DFT results

At the GGA-PBEsol level, a Pd dopant on an Ag site (next to 10 Ag and 2 Ni) in NiAg8 (#139) (1 out of 24) shows a substitutional energy of -0.22 eV.
At the SevenNet-0 (machine-learned potential) level, a neutral vacant Ga site (site 1 of 2) in In2GaP3 (#146) (relative to the pure elements, supercell of 24 atoms) shows a ΔEf of 3.00 eV.
According to HSE, Au3Ag2(110) (#83) (4.5-Å-thick slab) has an electronic density of states near the Fermi level (within about 0.2 eV) of 0.180 states/eV per atom.
According to TASK, a Se dopant on a N site (site 3 of 3) in α-P3N5 (#15) (1 out of 30) has a calculated widest DOS gap near the Fermi level EF of 1.928 eV and a calculated electronic gap between occupied and empty levels of 0.894 eV. Measurements on P3N5 (amorphous) find an optical gap of 5.1 eV (film, approximate value).
At the GGA-PBEsol level, Ba substituting for La (13-fold site) in Mg3La4Y (P4/mmm) (1 in 16) shows a substitutional energy of 0.45 eV.
According to HLE16, KBiSe2 (#160) has a calculated minimum direct band gap of 2.085 eV. Measurements on KBiSe2 (alloy, Fm-3m) find a band gap of 0.84 eV (diffuse reflectance).
According to r²SCAN, Se substituting for S (site 2 of 3) in Ag2CdGeS4 (Pmn21) (1 in 16) has a substitutional energy of 0.24 eV.
At the HSE level, Pt4NiCu5(110) (#12) (10.9-Å-thick slab) (remark: doubtful) shows a work function φ of 4.87 eV.
According to r2SCAN+rVV10, a B dopant on a C site in V3AlC2 (#194) (1 out of 16) has a substitutional energy of 0.52 eV.
According to GGA-PBEsol, a Pb dopant on a Ga site (next to 6 Ga and 6 V) in V3MnGa2C2 (#156) (dopant: Pb, 12.5%) has an electronic density of states near the Fermi level (within about 0.4 eV) of 0.670 states/eV per atom, a spin polarization near EF of 5.10 %, a total magnetic moment per cell of 7.053 Bohr magnetons and a largest single-site spin moment (m_max) of 1.575 Bohr magnetons.
According to r²SCAN, the (110) surface of beta-TaNO (P21/c) (7.0 Å film) has a surface energy per unit area of 1.83 J m⁻².
According to MACE-MPA-0 (machine-learned potential), a neutral vacant B site in GaAl2BP4 (#156) (relative to the pure elements, supercell of 32 atoms) (remark: doubtful: the cell, or its vacuum, may be too small for this result) has a ΔEf of 0.18 eV.
At the GGA-PBEsol level, Mg3RhPt2(10-10) (#164) (11.4-Å-thick slab) shows a work function φ of 4.14 eV.
According to MS-PBEl, an In dopant on a Si site (site 2 of 5) in Ge6Si5C (#25) (1 out of 20) has an electronic density of states near the Fermi level (within about 0.4 eV) of 0.097 states/eV per atom.
At the GGA-PBEsol level, a (101) film of W2Cr (≈12-Å-thick layer, film plane {310} in the underlying cubic frame, outermost W exchanged for Mn) (remark: doubtful) shows an electronic density of states near the Fermi level (within about 0.2 eV) of 0.776 states/eV per atom, a spin polarization near EF of 11.62 % and a largest single-site spin moment (m_max) of 3.100 Bohr magnetons.
According to HSE, the (100) surface of MgNiSi (P4/nmm) (5.8 Å film) (remark: doubtful) has an electronic density of states near the Fermi level (within about 0.2 eV) of 0.335 states/eV per atom.